Crystal; Space group; Method; Volume [Å³/atom]; experiment
I3Ru; Pmmn; rev-vdW-DF2; 33.3; -
MoZn7; Fm-3m; rev-vdW-DF2; 14.7; -
FeB-type HfSi; Pnma; rev-vdW-DF2; 17.0; volume 16.97 Å³/atom (diffraction)
rhombohedral B4C; -; rev-vdW-DF2; 7.4; -
rock-salt NZr; -; rev-vdW-DF2; 12.0; volume 11.99 Å³/atom (diffraction)
monoclinic HfO2; -; rev-vdW-DF2; 11.6; volume 11.53 Å³/atom (diffraction)
hP12-B2W; -; rev-vdW-DF2; 9.2; volume 8.91 Å³/atom (diffraction)
RhB; P63/mmc; rev-vdW-DF2; 10.2; -